Crystal; Space group; Case; Theory; Remark; Result; experiment
Cu3AsS4; Pmn21; Sn-for-Cu substitution (SnCu) (site 2 of 2), 1 in 12; r²SCAN; doubtful: it includes the strain energy of another functional's geometry; ΔE_sub 1.27 eV; -
strontium metatantalate; C2/m; (010) surface, 3.9 Å film; HSE; -; calculated VBM–CBM gap 4.99 eV; bulk SrTa2O6 (orthorhombic, Pnma): band gap 4.4 eV
langasite Ba3Fe3Si2TaO14; -; -; r²SCAN; not the ground state; "cell length a 8.581 Å; c lattice constant 5.238 Å"; a = 8.523, c = 5.235 Å (295 K, X-ray powder diffraction)
Nb4NiInC2; P-6m2; neutral Nb self-interstitial (Nb_{i}), 32-atom cell; GGA-PBEsol; -; density of states within about 0.4 eV of the Fermi energy 0.536 states/eV per atom; -
Zr3Pd4P2As2; I-42m; -; HSE; -; atomic volume 19.4 Å3/atom; -
CuCd2GaS4; Cm; -; r²SCAN; -; "cell length a 14.67 Å; b 3.924 Å; c lattice constant 6.799 Å"; -
Ba2Pt3; Cmce; -; r2SCAN+D3(BJ); -; density of states within about 0.2 eV of the Fermi energy 0.288 states/eV per atom; -
BiSb2GaSe6; -; 2D sheet; SOGGA; -; ionization potential (IP) 5.21 eV; -
Pd7Cu; Fm-3m; -; HSE03; -; density of states within about 0.4 eV of the Fermi energy 1.034 states/eV per atom; -
PtAgCu2; I4/mmm; -; r²SCAN; -; formation energy per atom -0.06 eV per atom; -
dimagnesium silicate; P-3m1; Cu-for-Mg substitution (CuMg) (site 2 of 2), 1 in 12; r²SCAN; -; "total magnetic moment per cell 1 μ_B; maximum site-projected spin moment 0.681 μ_B"; -
half-Heusler ScNiSb; -; (110) surface, 8.5 Å film; LDA; -; electron affinity 3.68 eV; -